DFT results

1. rhombohedral As1 Ga5 P1 Sb3 in No. 160: PBE+D3(BJ) computed VBM–CBM gap 0.00 eV
2. tetragonal cadmium gallium aluminum selenide (CdGaAlSe4) in No. 82, on the lattice of ZnGaAlSe4: DFT (r2SCAN) computed VBM–CBM gap 2.50 eV
3. monoclinic Cl6 Pb1 Si1 in No. 5, +2.4% uniaxial strain along [100]: HSE06@PBE computed VBM–CBM gap 4.61 eV
4. monoclinic As2 Ga3 P1 in No. 8, -2.4% uniaxial strain along [001]: GLLB-SC computed VBM–CBM gap 1.26 eV
5. hexagonal niobium iron silicide (NbFe6Si6) in No. 191: DFT (PBEsol) computed VBM–CBM gap 0.00 eV
6. MnCo3 in R-3m, -1.5% biaxial strain in the (0001) plane, other dimensions held: revPBE computed VBM–CBM gap 0.00 eV
7. monoclinic scandium indium nitride (Sc3InN4) in No. 12: DFT (r2SCAN) computed VBM–CBM gap 1.37 eV
8. rhombohedral As1 In4 P3 in No. 166, -2.4% biaxial strain in the (10-10) plane, other dimensions held: DFT (PBEsol) computed VBM–CBM gap 0.00 eV
9. 2H-WSe2 in No. 194: GW (G₀W₀@PBE) (remark: doubtful) computed VBM–CBM gap 2.03 eV; vs lab value: band gap 1.2 eV (n-type)
10. hexagonal Sc-In-Ga compound Sc3In2Ga3 in No. 187: DFT (r2SCAN) computed VBM–CBM gap 0.00 eV
11. cubic lead zirconium titanium oxide (Pb2ZrTiO6) in No. 225, at 5 GPa: DFT-LDA computed VBM–CBM gap 2.29 eV
12. orthorhombic Au-Cd-In compound AuCdIn8 in No. 21: DFT (PBE) computed VBM–CBM gap 0.00 eV
13. perovskite KMgF3: WC computed VBM–CBM gap 7.21 eV
14. MgZn3O4 in Cc, -2% biaxial strain in the (001) plane: DFT-LDA computed VBM–CBM gap 1.30 eV; vs lab value: Mg0.25Zn0.75O (alloy, wurtzite, P63mc): band gap 3.8 eV (film, 300 K, optical absorption)
15. cubic O4 Si1 Ti1 in No. 216: BLYP computed VBM–CBM gap 3.93 eV
16. tetragonal Ge1 O4 Sn1 in No. 113: GW (G₀W₀@PBE) computed VBM–CBM gap 1.96 eV
17. hexagonal tantalum molybdenum boride (TaMo2B6) in No. 191: DFT (PBE) computed VBM–CBM gap 0.00 eV
18. cubic Li-Ag-Sn compound Li2AgSn in No. 216, at 20 GPa: DFT-LDA computed VBM–CBM gap 0.00 eV
19. A15 Ta3Au in Pm-3n, +1.5% biaxial strain in the (001) plane, other dimensions held: WC computed VBM–CBM gap 0.00 eV; vs lab value: unstrained Ta3Au (A15, Pm-3n): band gap 0 eV (a metal, no gap)
20. tetragonal Hf2 O8 Si1 Zr1 in No. 119, +1.5% biaxial strain in the (001) plane: hybrid DFT (HSE06) computed VBM–CBM gap 6.03 eV
21. rhombohedral lithium tantalum niobium oxide (Li2TaNbO6) in No. 146, +1.5% biaxial strain in the (10-10) plane: HSE06@PBE computed VBM–CBM gap 5.97 eV
22. tetragonal zirconium titanium sulfide (ZrTiS4) in No. 119: PW91 computed VBM–CBM gap 0.00 eV
23. tetragonal tungsten molybdenum oxide (WMoO6) in No. 99, at 3 GPa: HSE06@PBE computed VBM–CBM gap 1.82 eV
24. monoclinic O4 Si1 Sn1 in No. 5, +2% uniaxial strain along [100], other dimensions held: HSE06@PBE computed VBM–CBM gap 4.65 eV